Compound; Symmetry; System; Method; Computed energy band gap [eV]; expt.
ScIn3AlN5; R3m; +2% uniaxial strain along [1-100]; DFT-HSE06; 1.4; -
alpha-PbO; P4/nmm; -1.5% uniaxial strain along [001]; DFT-HSE06; 1.9; unstrained PbO (tetragonal alpha-PbO, P4/nmm): band gap 1.9 eV (optical measurement)